First-principles data

Calculations on the (100) surface of Mo2RuNi [I4/mmm] (5.7 Å film) with LDA yield a work function of 4.4 eV.

Calculations on the (10-10) facet of Co3Ta2Si [#194] (4.2 Å thick) with r2SCAN yield a mean distance to the nearest neighbour of 2.407 Å, a distance between the film's outermost nuclei of 2.904 Å and a shortest distance between two atoms of 2.316 Å.

Calculations on magnesium-site calcium in Rh6WMg [#123] (1 of 4 replaced) with r2SCAN yield a substitution energy of 0.7 eV.

With HSE06, we obtain for the (110) facet of AgAuZr2 [#123] (6.5 Å thick) (remark: doubtful: it includes the strain energy of another functional's geometry) a surface energy of 1.4 J/m2.

Calculations on the (100) facet of AlCu2LaMg [#119] (6.2 Å thick) with r2SCAN (remark: doubtful) yield a density of states within about 0.2 eV of the Fermi level of 0.864 states/eV per atom.

With r2SCAN, we obtain for Ir substituting for Ru (6-fold site) in Sc4Ru7Ge6 [Im-3m] (1 in 14) a lattice constant a of 8.114 Å, a mean distance from the doped site to its 6 nearest neighbours of 2.531 Å and a change in volume per atom of 0.154 %.

Calculations on the (101) facet of PtRh4Ti5 [#123] (11.4 Å thick) with r²SCAN+SOC (remark: doubtful: it includes the strain energy of another functional's geometry) yield a surface energy of 2.2 J/m2.

With PBEsol+D3, we obtain for a sheet of CaBi2S4 [R-3m] (2 layers) an electron affinity of 5.0 eV.

Calculations on iodine-site chlorine (site 2 of 2) in a sheet of Bi2SSeI2 (1 of 12 replaced) with r²SCAN+D3(BJ) (remark: doubtful) yield an ionization energy of 6.4 eV.

With r2SCAN, we obtain for oxygen-site arsenic in rhombohedral AlLaO3 (1 of 24 replaced) (remark: doubtful: it includes the strain energy of another functional's geometry) a substitution energy of 10.9 eV.

With rev-vdW-DF2, we obtain for a (110) film of ScZr4N5 (about 10 Å thick ({210} on the underlying cubic axes)) a density of states within about 0.2 eV of the Fermi level of 0.351 states/eV per atom.

With HSEsol, we obtain for FeZn2 [I41/amd] a density of states within about 0.4 eV of the Fermi level of 0.212 states/eV per atom, a spin polarisation near the Fermi level of -0.85 % and a largest spin moment on one atom of 3.023 μB.

With PET-OMat-S (machine-learned potential), we obtain for a neutral strontium vacancy in SrBaPBr [#160] (pure-element reservoirs, 28-atom supercell) a formation energy of 4.4 eV.

Calculations on the (010) facet of CrLaS3 [#62] (7.5 Å thick) with r²SCAN+rVV10 yield a net magnetic moment of 0.6 μB/atom.

Experiment gives bulk IrSn4 (I41/acd) a band gap of 0 eV (a metal, no gap). Calculations on the (100) surface of IrSn4 [P4/nbm] (12.7 Å film) with HSE06 yield a computed band gap of 0.0 eV.

With PBEsol, we obtain for Ti3VFe4 [P4/mmm] a lattice constant a of 2.897 Å, a lattice constant c of 11.57 Å, a density of 7.147 g/cm³, a mean distance to the nearest neighbour of 2.495 Å and a shortest distance between two atoms of 2.466 Å.

Calculations on a neutral V-on-Ga antisite (site 2 of 2) in V12Ga3Sn [Pmmm] (32-atom cell) with PBEsol yield a density of states within about 0.4 eV of the Fermi level of 1.276 states/eV per atom.

With EAM (force field), we obtain for Fe2PdNi5 [#139] a shear modulus (Hill average) of 61.54 GPa, a Young's modulus (Hill average) of 162.3 GPa, a highest zone-centre vibration of the computed cell of 301.6 cm⁻¹, an energy of mixing from Ni3Fe and Pd3Fe in the Pm-3m structure of 32.18 meV/atom, a Poisson's ratio (Hill average) of 0.318 and a longitudinal speed of sound in a polycrystal of 5.044 km/s.

With optPBE-vdW, we obtain for sulfur-site chlorine (site 3 of 4) in Zn3Hg2S4Se [#8] (1 of 20 replaced) a computed widest gap near the Fermi level of 0.659 eV and a computed gap between filled and empty levels of 0.000 eV.

With r²SCAN-L, we obtain for Sn4ZnCu3La2 [#115] a density of states within about 0.4 eV of the Fermi level of 0.302 states/eV per atom.

Calculations on a (001) slab of AuCsTe (ca. 14 Å thick, outermost cesium exchanged for rubidium) with HSE12s yield a computed band gap of 1.8 eV.

With PBEsol+D3, we obtain for the (010) facet of Ga4InPAs4 [#44] (4.0 Å thick) (remark: doubtful: it includes the strain energy of another functional's geometry) a surface energy of 0.7 J/m2.

Calculations on the (11-20) surface of CoOsF6 [R-3] (5.2 Å film) with HISS yield an electron affinity of 5.7 eV.

With HSE12, we obtain for FeY2C4 [#72] a density of states within about 0.4 eV of the Fermi level of 0.056 states/eV per atom.

With r²SCAN+D3(BJ)-ATM, we obtain for zirconium-site ruthenium in orthorhombic ZrCaO3 (1 of 8 replaced) (remark: doubtful) a computed widest gap near the Fermi level of 1.086 eV.

With r²SCAN+SOC, we obtain for neutral antisite tungsten on the molybdenum sublattice (next to 2 Ta and 6 W) in Mo6W5Ta [#71] (supercell size: 24 atoms) a density of states within about 0.4 eV of the Fermi level of 0.429 states/eV per atom.

With r2SCAN, we obtain for the (010) surface of AuCu4 [Immm] (3.5 Å film) a computed band gap of 0.0 eV.

With rev-vdW-DF2, we obtain for the (11-20) facet of Al2ScYN4 [#160] (4.7 Å thick) an electron affinity of 3.0 eV.

Calculations on antimony-site lead (7-fold site) in Ba5Sb4 [#14] (1 of 16 replaced) with DSH (remark: doubtful: differences from other cells or methods may come from unequal k-meshes, smearings or other settings) yield a largest spin moment on one atom of 0.213 μB.

Calculations on a neutral Ga interstitial in La8AgGa2 [P-1] (33-atom cell) with HISS (remark: doubtful: the average over energy may be far from the value at the Fermi level itself, and can even change the other way) yield a density of states within about 0.4 eV of the Fermi level of 0.741 states/eV per atom.

With r2SCAN, we obtain for a neutral Pd vacancy (site 3 of 4) in ZrPd9Sb2 [P4/mmm] (24-atom cell) a mean outward shift of the defect site's first shell of neighbours of -0.028 Å and a largest shift of a host atom of 0.066 Å.

Calculations on WMoV2O10 [#81] with PBEsol yield a formation energy of -2.2 eV/atom.